Within HSE06+D3, GeF4 (space group C2/c) (+1% biaxial strain in the (010) plane) is found to have an average volume per atom of 15.9 Å3/atom. Experimentally, unstrained GeF4 (I-43m) has a volume of 16.50 Å³/atom (diffraction).
rhombohedral Ge2STe (space group R3m) was studied in optB86b-vdW, where its average volume per atom equals 23.8 Å3/atom.
hexagonal Ti3GeN2 (space group P63/mmc) (-0.75% equibiaxial strain in (11-20)) was studied in MACE-MPA-0 (machine-learned potential), where its average volume per atom equals 11.7 Å3/atom.
cubic Rb2LiCdF6 (space group Fm-3m) was studied in LDA, where its average volume per atom equals 13.7 Å3/atom.
rhombohedral RbNa2Li3P2 (space group R-3m) was studied in PBEsol+D3, where its average volume per atom equals 22.2 Å3/atom.
orthorhombic Mg4La4BiP3O2 (space group Amm2) was studied in r2SCAN, where its average volume per atom equals 20.7 Å3/atom.
Within PET-OMat-S (machine-learned potential), orthorhombic WIrCo2 (space group Cmcm) (-1.6% equibiaxial strain in (010)) is found to have an average volume per atom of 12.4 Å3/atom.
cubic antiperovskite Ba3SnO was studied in rMS-RPBEl, where its average volume per atom equals 33.4 Å3/atom. As measured, it has a volume of 32.34 Å³/atom (diffraction).
Within PBEsol, tetragonal calcium digermanide (space group P42/mnm) is found to have an average volume per atom of 31.1 Å3/atom.
Within HSE06, MoPt2-type VNi2 (+2.4% equibiaxial strain in (001)) is found to have an average volume per atom of 11.3 Å3/atom. Measurements on unstrained VNi2 (Immm) find a volume of 11.57 Å³/atom (diffraction).
tetragonal MgZr2Mo (space group P4/mmm) (+1.5% [001] uniaxial strain) was studied in r2SCAN, where its average volume per atom equals 20.8 Å3/atom.
Within PET-OMat-S (machine-learned potential), Pb3Cd2Se2Te3 (space group R3m) is found to have an average volume per atom of 30.5 Å3/atom.
Within vdW-DF, orthorhombic copper cadmium germanium sulfide (space group Pmn21) (12 GPa) is found to have an average volume per atom of 18.9 Å3/atom. Experimentally, Cu2CdGeS4 (Pmn21) at ambient pressure has a volume of 19.85 Å³/atom (diffraction).
Within EAM (force field), CoPtPd5 (space group R3m) is found to have an average volume per atom of 14.3 Å3/atom.
orthorhombic Cs2HfO3 (space group Cmcm) was studied in PBEsol, where its average volume per atom equals 20.9 Å3/atom.
Within GFN1-xTB (tight binding), rhombohedral Si3Ge5 (space group R3m) (+1.5% equibiaxial strain in (0001)) is found to have an average volume per atom of 23.8 Å3/atom.
Within r2SCAN, rhodium metal is found to have an average volume per atom of 13.8 Å3/atom. Measurements on Rh (Fm-3m) find a volume of 13.75 Å³/atom (diffraction).
Within MACE-MPA-0 (machine-learned potential), tetragonal InAlP2 (space group P-4m2) (2 GPa) is found to have an average volume per atom of 23.0 Å3/atom.
Within r2SCAN, ZrNb2MoB4 (space group R-3m) is found to have an average volume per atom of 12.4 Å3/atom.
cubic VF3Cl (space group Pm-3m) was studied in LAK, where its average volume per atom equals 12.5 Å3/atom.
Pd2Si5GeP4 (space group P1) (-3% uniaxial strain along [010]) was studied in PBEsol, where its average volume per atom equals 16.9 Å3/atom.
orthorhombic SrPd2AsP3 (space group Imm2) (+0.8% equibiaxial strain in (010)) was studied in HSE06, where its average volume per atom equals 20.4 Å3/atom.
Within PBEsol, trigonal HgCdSe2 (space group P3m1) is found to have an average volume per atom of 28.7 Å3/atom.
Within r2SCAN, rhombohedral LaCr4Se8 (space group R-3m) (ferromagnetic (10-10) planes stacked antiferromagnetically) is found to have an average volume per atom of 24.3 Å3/atom.
orthorhombic Pb3MgHg2Te6 (space group Cmmm) was studied in PBEsol, where its average volume per atom equals 30.2 Å3/atom.
Within PBEsol, tetragonal W5MoNi2 (space group P-4m2) is found to have an average volume per atom of 14.4 Å3/atom.
trigonal Zr6N6TeS2 (space group P-31m) was studied in AM05, where its average volume per atom equals 15.1 Å3/atom.
Within HSE06, tetragonal MgCu5Sn (space group P4/mmm) is found to have an average volume per atom of 15.2 Å3/atom.
triclinic CH3F2NOS (space group P-1) (+2% equibiaxial strain in (100)) was studied in HSE06+D3, where its average volume per atom equals 11.7 Å3/atom.
Within PBEsol, tetragonal W2FeB2 (space group P4/mbm) (+1% [001] uniaxial strain) is found to have an average volume per atom of 10.3 Å3/atom.
tetragonal Mn4Fe4Ni (space group I4/mmm) was studied in PBEsol, where its average volume per atom equals 10.6 Å3/atom.
Within SevenNet-l3i5 (machine-learned potential), monoclinic Cs2CaZn2S4 (space group C2/m) (-1% [010] uniaxial strain) is found to have an average volume per atom of 27.6 Å3/atom.